Calculated properties

intermetallic ScIrPtGa (space group No. 47) by r²SCAN -> shear modulus G 71.3 GPa, modulus of elasticity in tension 190 GPa, Poisson's ratio ν 0.33, D_calc 13.5 g cm⁻³, bulk modulus B 191 GPa, elastic anisotropy index Aᵁ 0.63
Rb₂UTe₂Se (space group No. 12) by HSE06 -> computed Eg 1.99 eV
C₂₆H₃₀N₂NiO₄P₂S₄ (space group No. 2) by r²SCAN+rVV10 -> carbon 2p occupation number per atom 2.8, barycentre of the filled part of the C 2p band referenced to the valence band edge Ev -5.84 eV, phosphorus 3p occupation number per atom 1.7, barycentre of the filled part of the P 3p band referenced to the valence band edge Ev -5.73 eV, oxygen 2p occupation number per atom 4.3, barycentre of the filled part of the O 2p band referenced to the valence band edge Ev -5.32 eV
Re4Si7 (space group Cm) by r²SCAN -> energy separation between the two highest valence bands 0.28 eV
sodium lead lanthanum iodide NaPb₂LaI₈ (space group No. 10) by r²SCAN+rVV10 -> computed Eg 2.86 eV
GaSiTe₄ (space group No. 82) by r²SCAN+rVV10 -> absorptive part ε2 of the interband dielectric function averaged from 800 to 2500 nm 6.5
potassium mercury cadmium telluride K₂Hg₂CdTe₄ (space group No. 12) by r²SCAN+rVV10 -> heat of formation -0.61 eV atom⁻¹
UP₂O₈Cl (space group No. 12) by HSE06 -> computed direct band gap 3.14 eV
Sc5Te4 (space group I4/m) by r²SCAN+rVV10 -> atomic volume 26.7 Å³ per atom
calcium copper silicide CaCuSi₂ (space group No. 63) by r²SCAN -> unscreened free-electron (Drude) plasma energy 4.96 eV, lowest principal unscreened plasma frequency 1.88 eV, lowest plasmon energy ħω_pl 15.56 eV, solar absorptance of an opaque sample 47 %, luminous transmittance of a 10 nm thick film 31 %, width of the hyperbolic region 0.27 eV
RbIO2Cl2 (space group Cmcm) by r²SCAN+rVV10 -> rubidium 4p occupation number per atom 6.0, barycentre of the filled part of the Rb 4p band referenced to the valence band edge Ev -8.30 eV, iodine 5p occupation number per atom 2.4, barycentre of the filled part of the I 5p band referenced to the valence band edge Ev -4.54 eV, chlorine 3p occupation number per atom 5.5, barycentre of the filled part of the Cl 3p band referenced to the valence band edge Ev -0.74 eV
trinickel silicide (space group No. 139) by r²SCAN -> interband contribution to ε2 at 3 eV 7.8, interband contribution to ε2 at 5 eV 7.2
intermetallic Ti₄RhCu (space group No. 123) by r²SCAN -> shear modulus G 70.4 GPa, modulus of elasticity in tension 183 GPa, Poisson's ratio ν 0.30, D_calc 6.48 g cm⁻³, bulk modulus B 150 GPa, elastic anisotropy index Aᵁ 0.54
cesium gadolinium scandium sulfide Cs₂GdScS₄ (space group No. 164) by r²SCAN+rVV10 shifted to the HSE06 gap -> n⊥c (λ = 589 nm) 2.42, nc(589 nm) 2.31
Na₂PbTeSe (space group No. 63) by r²SCAN shifted to the HSE06 gap + spin-orbit coupling -> zero-frequency electronic refractive index 3.01, clamped-ion dielectric permittivity ε(∞) 9.04, n(589 nm) 3.64, long-wavelength birefringence 0.805, refractive-index anisotropy at 589 nm 1.269, direct absorption onset at α = 1 μm⁻¹ 1.00 eV
C₇H₆BrN₃O (space group No. 2) by r²SCAN+rVV10 -> atomic volume 10.4 Å³ per atom; vs measured: volume = 11.09 Å³/atom (293 K, diffraction)